Simulation summary

At the DFT (r2SCAN) level, Ru2RhNiAl4 [Pmm2] (ε_[100] = -3%, uniaxial) shows a λ_e-ph of 0.097 and an electronic MFP λ_e (T = 300 K) of 37.97 nm.
According to DFT (r2SCAN), Mg4LaY [F-43m] has a λ_e-ph of 0.749 and an electronic MFP λ_e (T = 300 K) of 3.101 nm.
At the DFT (PBEsol) level, Zr3Ti3C4 [C2] (at the lattice parameters of Zr3Mo3C4) shows a λ_e-ph of 0.421 and an electronic MFP λ_e (T = 300 K) of 3.247 nm.
According to DFT (PBEsol), Hf3ZrN4 [Pmm2] (at the lattice parameters of Hf3TiN4) has a λ_e-ph of 0.324 and an electronic MFP λ_e (T = 300 K) of 11.60 nm.
According to DFT (r2SCAN), PdNi3Si4 [Amm2] (-2% isotropic strain within the (100) plane) has a λ_e-ph of 0.257 and an electronic MFP λ_e (T = 300 K) of 13.16 nm.
According to DFT (r2SCAN), CoNiCuAl3 [P3m1] (+0.8% biaxial strain in the (11-20) plane) has a λ_e-ph of 0.199 and an electronic MFP λ_e (T = 300 K) of 19.66 nm.
At the DFT (PBEsol) level, Nb [Fd-3m] (remark: doubtful: two programs disagree under PBEsol) shows a λ_e-ph of 0.404. As measured, Nb (bcc, Im-3m) has an electron–phonon coupling constant of 1.04 (tunnelling, proximity electron tunneling spectroscopy).
According to DFT (r2SCAN), NiTeSe [Pmn21] has a λ_e-ph of 0.444 and an electronic MFP λ_e (T = 300 K) of 5.108 nm.
According to DFT (r2SCAN), Ta2WNbC2 [Pm] has a λ_e-ph of 0.385 and an electronic MFP λ_e (T = 300 K) of 7.912 nm.
At the DFT (r2SCAN) level, Sc4Sb3Se [Pm-3m] shows a λ_e-ph of 0.223 and an electronic MFP λ_e (T = 300 K) of 9.623 nm.
According to DFT (r2SCAN), Zr6GaSi [Pm-3] (at the lattice parameters of Nb6GaSi) has a λ_e-ph of 1.123 and an electronic MFP λ_e (T = 300 K) of 1.542 nm.
At the DFT (r2SCAN) level, Zr3TiN2 [Amm2] shows a λ_e-ph of 0.448 and an electronic MFP λ_e (T = 300 K) of 4.531 nm.
According to DFT (PBEsol), PdZn3 [Cmcm] has a λ_e-ph of 0.438 and an electronic MFP λ_e (T = 300 K) of 10.26 nm.
According to DFT (r2SCAN), Co3NiSi8 [Pm-3m] (+1.5% biaxial strain in the (110) plane) has a λ_e-ph of 0.311 and an electronic MFP λ_e (T = 300 K) of 14.51 nm.
At the DFT (r2SCAN) level, La3ScS4 [Cmmm] (at the lattice parameters of La3YS4) shows a λ_e-ph of 0.667 and an electronic MFP λ_e (T = 300 K) of 3.679 nm.
At the DFT (r2SCAN) level, LiAg2Ge [Fm-3m] shows a λ_e-ph of 0.527 and an electronic MFP λ_e (T = 300 K) of 9.185 nm.